Calculated properties

Q: What does DFT-PBEsol give for Na4IF3 in Pm-3m, No. 221 (remark: doubtful: the cell and its end members may not have kept one structure)?
A: The enthalpy of mixing ΔH_mix from the Fm-3m end members NaI and NaF is 346.5 meV/atom.

Task: estimate the DFT-PBEsol result for Cu2ScGaO4 in R-3m (1 + 1 superlattice).
Answer: V/N 11.7 A^3/atom

Task: estimate the DFT-PBEsol result for α-Sn in Fd-3m (-3% biaxial strain in the (001) plane).
Answer: D(E) averaged from about 0.2 eV below to about 0.2 eV above E_F 0.068 states/eV per atom, polycrystalline shear modulus in the Voigt-Reuss-Hill approximation 22.14 GPa, E_VRH 57.70 GPa, ΔE vs. the undeformed cell 13.55 meV/atom, mean in-plane stress σ_∥ (positive = tensile) -1.957 GPa and VRH Poisson's ratio 0.303
Experiment gives unstrained Sn (I41/amd) a Young's modulus of 53.94 GPa (polycrystal, 298 K) and a Poisson's ratio of 0.34 (298 K). Experiment gives unstrained Sn (β-Sn (white), I41/amd) a shear modulus of 19.9 GPa.

Task: estimate the DFT-PBE result for BaCu2S2 in I4/mmm (-1.5% biaxial strain in the (001) plane).
Answer: ΔE vs. the undeformed cell 3.446 meV/atom and mean in-plane stress σ_∥ (positive = tensile) -1.868 GPa

Q: What does WC give for SrGaGeH in P3m1, No. 156 ((0001) biaxial strain, ε = +0.5%)?
A: The V/N is 18.9 A^3/atom.

Task: estimate the DFT-PBEsol result for Pd in Fm-3m (+1.5% biaxial strain in the (001) plane).
Answer: D(E) averaged from about 0.2 eV below to about 0.2 eV above E_F 2.124 states/eV per atom, ⟨v_F⟩ 2.977 10⁵ m/s, ħω_p (directional average) 7.479 eV, Drude ħω_p (ab-plane component) 7.487 eV, free-carrier plasma energy in the c direction 7.462 eV and direction-averaged ρλ 4.057 10⁻¹⁶ Ω m²
As measured, unstrained Pd (Fm-3m) has a plasma energy of 5.46 eV (Drude fit by eye to infrared optical constants), a plasma energy of 5.5 eV and a plasma energy of 5.67 eV (from infrared Drude fit, optical).

Task: estimate the DFT-PBE result for D03 Cu3Al (at a pressure of 10 GPa).
Answer: V/N 11.8 A^3/atom

Task: estimate the DFT-HSE06 result for Au2S in Pn-3m, No. 224.
Answer: calculated E_g 2.46 eV

Task: estimate the DFT-r2SCAN result for TiNb3 in P4/mmm, No. 123 (in the unit cell of TiW3).
Answer: D(E) averaged from about 0.2 eV below to about 0.2 eV above E_F 1.461 states/eV per atom, ⟨v_F⟩ 4.303 10⁵ m/s, ħω_p (directional average) 7.865 eV, Drude ħω_p (ab-plane component) 8.185 eV, free-carrier plasma energy in the c direction 7.183 eV and direction-averaged ρλ 4.317 10⁻¹⁶ Ω m²

Q: What does PET-MAD-S 1.6 (machine-learned potential) give for delta′-NbN ((0001) biaxial strain, ε = +1%)?
A: The ΔE vs. the undeformed cell is 4.172 meV/atom and the mean in-plane stress σ_∥ (positive = tensile) is 6.166 GPa.

Q: What does DFT-PBEsol give for ScGaAlN3 in P3m1, No. 156 (in the unit cell of ScInAlN3)?
A: The elastic stiffness constant C11 is 322.1 GPa, the elastic stiffness constant C12 is 89.83 GPa, the elastic stiffness constant C13 is 18.99 GPa and the elastic stiffness constant C33 is 386.4 GPa.

Task: estimate the DFT-PBEsol result for ε-HfH2.
Answer: V/N 8.4 A^3/atom
In experiments on it, the volume is 8.77 Å³/atom (diffraction).

Task: estimate the DFT-r2SCAN result for TiAl3 in Cmmm (on the lattice of CuAl3).
Answer: calculated E_g 0.00 eV
In the lab, unstrained TiAl3 (phase not stated) shows a band gap of 0 eV (metallic, no gap).

Task: estimate the DFT-PBE result for Sr4SeS3 in Pm-3m.
Answer: reciprocal of the direction-averaged inverse hole effective mass 0.467 mₑ

Q: What does DFT-PBEsol give for HfTiN2 in P-6m2, No. 187 (remark: doubtful)?
A: The ⟨v_F⟩ is 4.209 10⁵ m/s.

Q: What does DFT-PBEsol give for Ti2RuC in P63/mmc, No. 194 (remark: without LO-TO splitting)?
A: The maximum zone-center phonon frequency (no LO-TO splitting) is 618 cm⁻¹.